{"compound": "rhombohedral HfZr3C3N", "space_group": "R3m, rhombohedral", "system": "+1.6% biaxial strain in the (0001) plane", "method": "r2SCAN", "strain normal to the (0001) plane [%]": -0.784}
{"compound": "rhombohedral Mg6As3Bi", "space_group": "R-3m, rhombohedral", "system": "+1.5% biaxial strain in the (0001) plane", "method": "PBEsol", "density of states within about 0.2 eV of the Fermi level [states/eV per atom]": 0.218, "energy relative to the unstrained cell [meV/atom]": 2.619, "mean in-plane stress, positive in tension [GPa]": 0.912}
{"compound": "rhombohedral Bi3AlO6", "space_group": "R3, rhombohedral", "method": "SevenNet-l3i5 (machine-learned potential)", "formation energy [eV per atom]": -1.5}
{"compound": "orthorhombic Fe2PtNi5", "space_group": "Pmm2, orthorhombic", "method": "PET-OMat-S (machine-learned potential)", "formation energy [eV per atom]": -0.1}
{"compound": "monoclinic W2Mo2S7Se", "space_group": "Pm, monoclinic", "method": "PET-OMAD-S+D3(BJ) (machine-learned potential)", "volume [Å³ per atom]": 17}
{"compound": "hexagonal Ru5Pt", "space_group": "P-6m2, hexagonal", "method": "r2SCAN", "volume [Å³ per atom]": 14}
{"compound": "hexagonal close-packed Tc", "system": "+2.4% uniaxial strain along [1-100]", "method": "PBEsol", "mean transverse strain [%]": -0.702}
{"compound": "FeCoB", "space_group": "Cm", "system": "-0.8% uniaxial strain along [010]", "method": "PBEsol", "volume [Å³ per atom]": 9}
{"compound": "cubic BaSrMn2O6", "space_group": "Fm-3m, cubic", "method": "PBE", "remark": "not the ground state", "formation energy [eV per atom]": -2.2}
{"compound": "cubic ScPb2SbO6", "space_group": "Fm-3m, cubic", "method": "PBE", "volume [Å³ per atom]": 14}
{"compound": "anti-CdI2-type Ta2C", "system": "-2% biaxial strain in the (0001) plane", "method": "PBE", "lowest optical phonon at the zone centre (negative if imaginary) [cm⁻¹]": 127.6}
{"compound": "monoclinic W2Ta2Se7Te", "space_group": "Pm, monoclinic", "method": "HSE03", "computed band gap [eV]": 0.0}
{"compound": "Sc2InN3", "space_group": "P-3m1", "system": "+2% biaxial strain in the (0001) plane", "method": "PBE", "volume [Å³ per atom]": 12}
{"compound": "rhombohedral Al2AsSb", "space_group": "R3m, rhombohedral", "method": "PBE", "lattice constant a [Å]": 4.230, "lattice constant c [Å]": 20.77, "density [g/cm³]": 3.879, "mean distance to the nearest neighbour [Å]": 2.542, "shortest distance from As to its first shell of neighbours [Å]": 2.488, "longest distance from As to its first shell of neighbours [Å]": 2.555}
{"compound": "tetragonal WSi2", "space_group": "I4/mmm", "system": "-0.75% biaxial strain in the (100) plane", "method": "LDA+SOC", "computed band gap [eV]": 0.0, "experiment": "WSi2 (hexagonal, P6222): band gap = 0.4 eV (film, from temperature dependence of resistivity, resistivity versus temperature)"}
{"compound": "orthorhombic BN", "space_group": "Fmm2, orthorhombic", "system": "-2.4% biaxial strain in the (010) plane", "method": "LDA", "volume [Å³ per atom]": 8, "experiment": "unstrained BN (F-43m): volume = 5.91 Å³/atom (diffraction)"}
{"compound": "Pd6GeSi2", "space_group": "P-6", "system": "at 6 GPa", "method": "PBE", "density of states within about 0.2 eV of the Fermi level [states/eV per atom]": 0.235}
{"compound": "cubic Cu4ICl3", "space_group": "P-43m, cubic", "system": "-3% biaxial strain in the (111) plane, other dimensions held", "method": "r2SCAN", "computed band gap [eV]": 1.1}
{"compound": "trigonal Hg2SSe", "space_group": "P3m1, trigonal", "system": "+2.4% biaxial strain in the (0001) plane", "method": "PBEsol", "energy relative to the unstrained cell [meV/atom]": 7.879, "mean in-plane stress, positive in tension [GPa]": 2.036}
{"compound": "trigonal InGaAlSb3", "space_group": "P3m1, trigonal", "method": "PBEsol", "remark": "without LO-TO splitting", "highest zone-center phonon [cm⁻¹]": 313}
{"compound": "trigonal NbW2MoS8", "space_group": "P3m1, trigonal", "system": "at 4 GPa", "method": "r2SCAN", "computed band gap [eV]": 0.0}
{"compound": "Fe4STe3", "space_group": "P4mm", "method": "r2SCAN", "remark": "doubtful: it includes the strain energy of another functional's geometry", "energy relative to the Pmm2 structure [meV/atom]": 48.59}
{"compound": "tetragonal La2TiFeO6", "space_group": "P4/mmm, tetragonal", "method": "LDA+U", "magnetic moment [μB per atom]": 0.4}
{"compound": "vacancy-ordered double perovskite Cs2TiCl6", "method": "PW91", "electron effective mass [electron masses]": 3.43}